Simulation summary

Calculations on CoPt(NH$_3$)$_4$(C$_2$O$_4$)$_2$·4H$_2$O (I222) with r²SCAN+U+rVV10 yield a d(log moment)/d(log volume) of -0.02 and a bulk modulus of elasticity of 33.0 GPa.

Calculations on Sc$_4$CoNi$_2$ (R$\bar{3}$m) with r2SCAN meta-GGA yield a d(log moment)/d(log volume) of 3.43 and a bulk modulus of elasticity of 88.5 GPa.

Calculations on Cr$_4$SnTe$_8$ (R$\bar{3}$m) with r²SCAN+rVV10 yield a d(log moment)/d(log volume) of 0.41 and a bulk modulus of elasticity of 31.9 GPa.

Calculations on orthorhombic perovskite CaIrO$_3$ with r2SCAN meta-GGA yield a d(log moment)/d(log volume) of 0.25 and a bulk modulus of elasticity of 191 GPa. Experimentally, it has a bulk modulus of 198 GPa (single crystal, single-crystal compression to 8 GPa).

Calculations on V$_3$Pt$_5$ (P4/mmm) with r2SCAN meta-GGA yield a d(log moment)/d(log volume) of 5.52 and a bulk modulus of elasticity of 240 GPa.

With r2SCAN meta-GGA, we obtain for Y3Zn3Al2 (Cmcm) a d(log moment)/d(log volume) of 1.38 and a bulk modulus of elasticity of 73.2 GPa.

With r2SCAN meta-GGA, we obtain for Hf$_4$MnSb$_2$ (I4/mcm) a d(log moment)/d(log volume) of 1.62 and a bulk modulus of elasticity of 89.1 GPa.

Calculations on Hf$_2$ZrFeCu$_2$Al$_3$ (Amm2) with r2SCAN meta-GGA yield a d(log moment)/d(log volume) of 3.57 and a bulk modulus of elasticity of 132 GPa.

Calculations on CrRu$_2$Zn$_2$ (I4/mmm) with r2SCAN meta-GGA yield a d(log moment)/d(log volume) of 5.16 and a bulk modulus of elasticity of 165 GPa.

Calculations on Mn$_3$Ru (Immm) with r2SCAN meta-GGA yield a d(log moment)/d(log volume) of 0.72 and a bulk modulus of elasticity of 128 GPa.

With r2SCAN meta-GGA, we obtain for Sr$_{12}$Zn$_5$In (Immm) a d(log moment)/d(log volume) of 0.03 and a bulk modulus of elasticity of 19.5 GPa.

Calculations on VCrC (P2$_1$/c) with r2SCAN meta-GGA yield a d(log moment)/d(log volume) of 5.03 and a bulk modulus of elasticity of 196 GPa.

With r2SCAN meta-GGA, we obtain for CaBiIrO6 (P-31c) a d(log moment)/d(log volume) of -0.38 and a bulk modulus of elasticity of 89.7 GPa.

Calculations on InRhIrO6 (P-31c) with r2SCAN meta-GGA yield a d(log moment)/d(log volume) of 0.03 and a bulk modulus of elasticity of 171 GPa.

With r²SCAN+U, we obtain for CoIrO4 (Cmmm) a d(log moment)/d(log volume) of 0.53 and a bulk modulus of elasticity of 174 GPa.

Calculations on NiRhPt6 (P4/mmm) with r2SCAN meta-GGA yield a d(log moment)/d(log volume) of 1.86 and a bulk modulus of elasticity of 254 GPa.

Calculations on Ni$_3$Pt$_2$ (P$\bar{1}$) with r2SCAN meta-GGA yield a d(log moment)/d(log volume) of 0.70 and a bulk modulus of elasticity of 219 GPa.

Calculations on Ba$_3$Sr$_3$In$_2$Ga (P$\bar{6}$2m) with r2SCAN meta-GGA yield a d(log moment)/d(log volume) of 0.71 and a bulk modulus of elasticity of 19.3 GPa.

Calculations on MnAu$_4$In (P4/mmm) with r2SCAN meta-GGA yield a d(log moment)/d(log volume) of 0.25 and a bulk modulus of elasticity of 111 GPa.

Calculations on ZrVW (Imma) with r2SCAN meta-GGA yield a d(log moment)/d(log volume) of 20.8 and a bulk modulus of elasticity of 176 GPa.

With r2SCAN meta-GGA, we obtain for Fe$_8$Pt (I4/mmm) a d(log moment)/d(log volume) of 0.51 and a bulk modulus of elasticity of 186 GPa.

With r2SCAN meta-GGA, we obtain for ordered Ba$_{0.8}$Sr$_{0.2}$ (I4/m) a d(log moment)/d(log volume) of -0.16 and a bulk modulus of elasticity of 8.9 GPa.

Calculations on ScZrTi2Sb2 (I4mm) with r2SCAN meta-GGA yield a d(log moment)/d(log volume) of 1.52 and a bulk modulus of elasticity of 106 GPa.

With r2SCAN meta-GGA, we obtain for Gd$_5$Fe$_2$B$_6$ (R$\bar{3}$m) a d(log moment)/d(log volume) of 0.11 and a bulk modulus of elasticity of 71.9 GPa.

Calculations on CaLaMgZn (P4mm) with r2SCAN meta-GGA yield a d(log moment)/d(log volume) of 1.68 and a bulk modulus of elasticity of 33.5 GPa.

Calculations on Sr$_2$ScIrO$_6$ (C2/m) with r2SCAN meta-GGA yield a d(log moment)/d(log volume) of 0.09 and a bulk modulus of elasticity of 168 GPa.

With r2SCAN meta-GGA, we obtain for Ti7Sn4 (R-3m) a d(log moment)/d(log volume) of 3.30 and a bulk modulus of elasticity of 103 GPa.

Calculations on Mo4Fe25 (I-43m) with r2SCAN meta-GGA yield a d(log moment)/d(log volume) of 0.99 and a bulk modulus of elasticity of 158 GPa.

With r2SCAN meta-GGA, we obtain for Dy$_2$Cr$_2$C$_3$ (C2/m) (remark: 4f moments left out) a d(log moment)/d(log volume) of 4.77 and a bulk modulus of elasticity of 157 GPa.

Calculations on V$_2$AuSn (I4/mmm) with r2SCAN meta-GGA yield a d(log moment)/d(log volume) of 1.28 and a bulk modulus of elasticity of 126 GPa.

With r2SCAN meta-GGA, we obtain for LaSc$_2$Ag$_2$ (P4/mbm) a d(log moment)/d(log volume) of 0.47 and a bulk modulus of elasticity of 64.0 GPa.

With r2SCAN meta-GGA, we obtain for MnNi$_2$PtN (P4/mmm) a d(log moment)/d(log volume) of 1.33 and a bulk modulus of elasticity of 209 GPa.